First-principles data

Q: What does r2SCAN meta-GGA give for CuCdInO3 (space group P3m1)?
A: The formation energy is -1.11 eV/atom.

In experiments on unstrained CsPbBr3 (Pnma), the hole mass is 0.24 m_e (single crystal, angle-resolved photoelectron spectroscopy).
Q: What does rSCAN give for cubic CsPbBr3 (space group Pm-3m) (+2.4% uniaxial strain along [110])?
A: The hole mass (harmonic mean over directions) is 0.199 m_e.

Task: estimate the MACE-MPA-0 (machine-learned potential) result for tetragonal Hf2 O6 Sn1 Sr1 (space group P4/mmm).
Answer: elastic constant C44 48.74 GPa, Poisson's ratio (Hill average) 0.305, longitudinal speed of sound in a polycrystal 5.885 km/s, transverse speed of sound in a polycrystal 3.118 km/s and elastic Debye temperature 428.5 K

Q: What does DFT (PBEsol) give for trigonal Al1 In2 N3 (space group P3m1) (under biaxial strain of +1% in the (10-10) plane)?
A: The energy relative to the unstrained cell is 2.189 meV/atom and the mean in-plane stress, positive in tension is 2.648 GPa.

Q: What does DFT (PBE) give for tetragonal O6 Pb1 Ru2 Sr1 (space group I-42m) (under biaxial strain of +1% in the (110) plane)?
A: The net magnetic moment is 0.33 μB/atom.

Q: What does DFT (PBEsol) give for rhombohedral Ba3 O9 W2 (space group R-3c)?
A: The mean electron effective mass is 2.59 m_e.

Q: What does DFT (PBEsol) give for Ga3AlO6 (space group R32) (R32 order with 50% unlike pairs)?
A: The density is 5.839 g/cm³, the mean distance to the nearest neighbour is 1.915 Å, the lattice constant a is 4.950 Å and the lattice constant c is 26.71 Å.

Q: What does PBEsol+U give for orthorhombic B1 Cu1 F4 (space group Cmcm) (lattice parameters set to NaBF4 values)?
A: The mean electron effective mass is 0.61 m_e.

Q: What does r²SCAN+D3(BJ) give for monoclinic ordered In0.5Ga0.5S0.5Se0.5 (space group Cm)?
A: The calculated band gap is 1.41 eV.

In the lab, unstrained BaTiO3 (tetragonal, P4mm) shows a smallest direct gap of 3.05 eV (single crystal, 298 K, from k^2 extrapolation, optical absorption edge).
Task: estimate the GW (G₀W₀@PBE) result for orthorhombic BaTiO3 ((001) biaxial strain, ε∥ = +3%, ε⊥ = 0).
Answer: calculated smallest direct gap 4.149 eV

Measurements on unstrained AgCl (Fm-3m) find an electron mass of 0.431 m_e (polaron mass, cyclotron resonance).
Q: What does GFN1-xTB (tight binding) give for rock-salt AgCl (under biaxial strain of +1% in the (001) plane)?
A: The mean electron effective mass is 0.76 m_e.

Q: What does PET-OMat-S (machine-learned potential) give for trigonal As1 B3 Bi1 Sb1 (space group P3m1) (remark: without LO-TO splitting)?
A: The highest zone-center phonon frequency is 659 cm-1.

Q: What does rigid-ion Morse (force field) give for rhombohedral ordered ZnSn0.5Ge0.5O3 (space group R3) (remark: without LO-TO splitting)?
A: The highest zone-center phonon frequency is 809 cm-1.

Task: estimate the DFT (PBE) result for rhombohedral Cl4 Ge1 Pb1 (space group R-3m).
Answer: lowest optical phonon at the zone centre (negative if imaginary) -108.6 cm⁻¹

Task: estimate the PET-OMat-S (machine-learned potential) result for collapsed tetragonal CaFe2As2 (space group I4/mmm) ((110) biaxial strain, ε∥ = -2.4%, ε⊥ = 0) (remark: without LO-TO splitting).
Answer: highest zone-center phonon frequency 333 cm-1

Q: What does DFT (PBE) give for hcp Cu (space group P63/mmc) (+2% biaxial strain in the (0001) plane) (remark: without LO-TO splitting)?
A: The highest zone-center phonon frequency is 252 cm-1.

Q: What does SCAN give for HfZrO4 (space group P-4m2) (+3% uniaxial strain along [110], other dimensions held)?
A: The mean electron effective mass is 0.86 m_e.

Task: estimate the DFT (PBEsol) result for NaTaO3 (space group R3c) (remark: without LO-TO splitting).
Answer: highest zone-center phonon frequency 938 cm-1

Task: estimate the HSE06@PBE result for rhombohedral ordered RuSn0.25Si0.75 (space group R3) (remark: doubtful: the step to a band edge, which was taken from another method's bands, may not hold here).
Answer: calculated smallest direct gap 0.265 eV

Q: What does DFT (PBEsol) give for hexagonal Cu2 Ni1 Sn1 (space group P-6m2) (lattice parameters set to AgCu2Sn values)?
A: The density of states within about 0.2 eV of the Fermi level is 0.666 states/eV per atom and the mean Fermi velocity is 5.157 10⁵ m/s.

Q: What does rev-vdW-DF2 give for WMnP2Br2 (space group P-6m2) (on the lattice of WMoP2Br2)?
A: The density of states within about 0.2 eV of the Fermi level is 0.870 states/eV per atom, the spin polarisation near the Fermi level is -3.81 % and the largest spin moment on one atom is 4.034 μB.

Task: estimate the MS2 result for Ge2SbGaTe5 (space group P3m1) (+1.6% biaxial strain in the (0001) plane).
Answer: calculated band gap 0.00 eV

Q: What does DFT (PBEsol) give for monoclinic As1 F5 In1 O1 (space group C2/m)?
A: The volume is 14.8 Å³/atom.

Q: What does DFT (PBEsol) give for H2HfWO6 (space group R-3)?
A: The formation energy is -2.05 eV/atom.

Q: What does DFT (PBE) give for cubic Br6 Cs2 Pb1 V1 (space group Fm-3m)?
A: The net magnetic moment is 0.30 μB/atom.

Q: What does PET-MAD-S 1.6 (machine-learned potential) give for cubic As2 Hg3 (space group Pn-3m)?
A: The shear modulus (Hill average) is 6.92 GPa, the Young's modulus (Hill average) is 19.85 GPa, the elastic constant C11 is 56.52 GPa, the elastic constant C12 is 46.19 GPa and the elastic constant C44 is 8.42 GPa.

Q: What does PBE+U give for monoclinic F5 K2 O1 V1 (space group C2/c)?
A: The largest spin moment on one atom is 0.000 μB.

Task: estimate the DFT (PBEsol) result for GdYSb2 (space group R-3m).
Answer: net magnetic moment 1.74 μB/atom

As measured, unstrained Pd1 Se1 (P42/m) has a band gap of 0.2 eV (thermal gap).
Q: What does DFT (PBEsol) give for tetragonal Pd1 Se1 (space group P42/m) (+2% [100] uniaxial strain, lateral dimensions fixed)?
A: The calculated band gap is 0.00 eV.

Q: What does rev-vdW-DF2 give for trigonal Mo1 Re1 Se3 Te1 (space group P3m1) (at 6 gigapascals)?
A: The volume is 19.6 Å³/atom.

Q: What does DFT (PBEsol) give for orthorhombic ordered CaMg0.5Zn0.5NI (space group Cmm2) (lattice parameters set to Ca2MgCdN2I2 values) (remark: doubtful)?
A: The hole mass (harmonic mean over directions) is 1.728 m_e.

Q: What does PET-OMat-S+D3(BJ) (machine-learned potential) give for monoclinic S3 Zr1 (space group P21/m) (lattice parameters set to TiS3 values)?
A: The shear modulus (Hill average) is 41.81 GPa, the Young's modulus (Hill average) is 108.5 GPa and the Poisson's ratio (Hill average) is 0.298.